First-principles data

According to hybrid DFT (HSE06), Ta2SrBa3S9 in P-3m1, trigonal (remark: doubtful: it includes the strain energy of another functional's geometry) has a ΔEf of -1.68 eV atom⁻¹.

According to DFT (PBEsol), Ta2CB in P-3m1 has a minimum optical phonon frequency ω_min at the Γ point (imaginary modes negative) of 50.26 cm⁻¹, a ρab (phonon-limited, 300 K) of 73.40 micro-ohm cm, a 300 K lattice-scattering resistivity along c of 61.69 micro-ohm cm, a λe-ph of 1.151 and an electron mean free path λ (300 K) of 2.029 nm.

At the DFT (r2SCAN) level, NbHf3CN3 in Immm, orthorhombic (lattice parameters set to Hf3ZrCN3 values) shows a λe-ph of 1.298 and an electron mean free path λ (300 K) of 2.963 nm.

At the HSE03 level, In2Ga2N3As in Pmm2 (+2.4% biaxial strain in the (010) plane) shows a volume per atom of 16.4 A^3/atom.

According to DD-r2SCANH, strontium nitride fluoride (Sr2NF) in R-3m, rhombohedral (lattice parameters set to Ba2NF values) has a calculated lowest direct bandgap of 2.873 eV.

According to DFT (PBEsol), rhodium metal (Rh) in P63/mmc, hexagonal (biaxial ε∥ = -2%, (0001) plane) has a ρab (phonon-limited, 300 K) of 6.427 micro-ohm cm, a 300 K lattice-scattering resistivity along c of 5.740 micro-ohm cm, a λe-ph of 0.382 and an electron mean free path λ (300 K) of 6.989 nm. Experiment gives unstrained Rh (Fm-3m) a resistivity of 4.55 μΩ cm (273 K, printed as conductivity), a resistivity of 4.3 μΩ cm (273 K, residual resistivity subtracted) and an electron–phonon coupling constant of 0.27 (empirical, from tunnelling, Tc and specific heat).

According to DFT (r2SCAN), CsPbIrH6 in P3m1 has a volume per atom of 15.7 A^3/atom.

According to hybrid DFT (HSE06), dimanganese nitride (Mn2N) in P63/mmc, hexagonal (at a pressure of 2 GPa) (remark: without LO-TO splitting) has an ω_max(Γ) of 640 cm⁻¹.

According to DFT (LDA), Si4GeC3 in P-43m, cubic has a density of states within about 0.4 eV of the Fermi energy of 0.180 states/eV per atom and a mixing enthalpy with respect to F-43m SiC and F-43m SiGe of 399.1 meV/atom.

According to PET-OMat-S (machine-learned potential), Zn3Ca3S4Te2 in P3m1, trigonal has a volume per atom of 28.4 A^3/atom.

According to DFT (PBEsol), ordered Ga2SeTe0.5S1.5 in P1, triclinic has a volume per atom of 23.9 A^3/atom.

According to DFT (PBEsol), AgAuSn8 in C222 has a density of states within about 0.2 eV of the Fermi energy of 0.463 states/eV per atom.

At the DFT (PBEsol) level, Ni2ZrP2 in I4/mmm, tetragonal shows a ΔEf of -0.97 eV atom⁻¹.

At the PBEsol+D3(BJ) level, AlLa3O in Pm-3m, cubic (+3.38% shear, axes [110] and [001]) (remark: without LO-TO splitting) shows an ω_max(Γ) of 405 cm⁻¹.

According to DFT (PBEsol), HgSnS2 in P-3m1, trigonal has an elastic stiffness coefficient c44 of 5.54 GPa, a Hill-averaged Poisson ratio of 0.255, a polycrystalline P-wave velocity of 2.597 km/s, a transverse wave speed cT in a polycrystalline solid of 1.489 km/s and a Debye temperature from elastic constants of 168.2 K.

According to DFT (r2SCAN), PdNiCo in Imm2, orthorhombic has a minimum optical phonon frequency ω_min at the Γ point (imaginary modes negative) of 146.1 cm⁻¹.

At the r2SCAN+D4 level, Zn2Cd4Se3STe2 in C2, monoclinic shows an electron band mass of 0.11 m_e.

According to DFT (r2SCAN), ordered Fr2KI2.5Br0.5 in C2/m, monoclinic has a one-third of the trace of the high-frequency dielectric tensor of 2.698 and a directionally averaged long-wavelength refractive index of 1.643.

At the PET-OMAD-S (machine-learned potential) level, ZnHg2SeTe2 in Imm2, orthorhombic shows a VRH shear modulus G of 15.18 GPa, a polycrystalline Young's modulus (Hill) of 41.10 GPa, a Hill-averaged Poisson ratio of 0.353, a polycrystalline P-wave velocity of 3.022 km/s, a transverse wave speed cT in a polycrystalline solid of 1.440 km/s and a Debye temperature from elastic constants of 154.7 K.

At the MACE-MPA-0 (machine-learned potential) level, A15 trichromium silicide shows a ΔEf of -0.33 eV atom⁻¹. Experimentally, it has a formation enthalpy of -33.7 kcal/mol, or -0.365 eV/atom (cubic).

According to HSE12, distrontium cuprate (Sr2CuO3) in Immm, orthorhombic ((001)-plane biaxial strain: +2.4%, cell clamped out of plane) has a calculated electronic band gap of 0.00 eV. In experiments on unstrained Sr2CuO3 (single-chain cuprate, Immm), the band gap is 1.5 eV.

At the MACE-MPA-0 (machine-learned potential) level, Hf2CP in P63/mmc, hexagonal shows a VRH shear modulus G of 111.4 GPa, a polycrystalline Young's modulus (Hill) of 278.5 GPa, an elastic stiffness coefficient c11 of 303.3 GPa, an elastic stiffness coefficient c12 of 111.0 GPa, an elastic stiffness coefficient c13 of 125.0 GPa and an elastic stiffness coefficient c33 of 344.7 GPa.

At the DFT (r2SCAN) level, Y2AgGe in Amm2 shows a minimum optical phonon frequency ω_min at the Γ point (imaginary modes negative) of 89.45 cm⁻¹.

According to LDA+U+SOC, ScPt5Al2 in I4/mmm (on the lattice of YPt5Al2) has a density of states within about 0.2 eV of the Fermi energy of 0.225 states/eV per atom.